| formula | space group | case | lab value | theory | remark | formation energy from the elements [eV per atom] |
|---|---|---|---|---|---|---|
| rhombohedral HgZnS$_{2}$ | R3m | - | - | r2SCAN meta-GGA | - | -0.55 |
| rhombohedral Al$_{4}$C$_{2}$Si | R$\bar{3}$m | - | - | r2SCAN meta-GGA | doubtful: it includes the strain energy of another functional's geometry | -0.05 |
| monoclinic ZnCdSeTe | Cm | - | - | DFT (PBEsol) | - | -0.46 |
| triclinic HfW$_{3}$O$_{8}$ | P1 | - | - | DFT (PBEsol) | - | -2.21 |
| Ni3Sn | P63/mmc | - | formation enthalpy = -93.8 kJ/mol | DFT-LDA | - | -0.15 |
| Y$_{4}$ClF$_{3}$ | - | two-dimensional crystal | - | DFT (PBE) | - | -2.23 |
| tetragonal Rb$_{2}$KAuO | P4/mmm | - | - | DFT (PBE) | - | -0.68 |
| IrPtGe2 | Pmc21 | - | - | DFT-LDA | doubtful: it includes the strain energy of another functional's geometry | -0.46 |
| rhombohedral LiNbS$_{3}$ | R3c | - | - | WC | doubtful: it includes the strain energy of another functional's geometry | -0.96 |
| rhombohedral MgAu$_{2}$PbSn$_{2}$ | R3m | - | - | DFT-LDA | doubtful: it includes the strain energy of another functional's geometry | -0.29 |
| monoclinic ScInN$_{2}$ | C2/m | - | - | vdW-DF2 | - | -0.91 |
| luzonite-type InGa$_{3}$N$_{4}$ | - | - | - | SevenNet-l3i5+D3(BJ) (machine-learned potential) | - | -0.42 |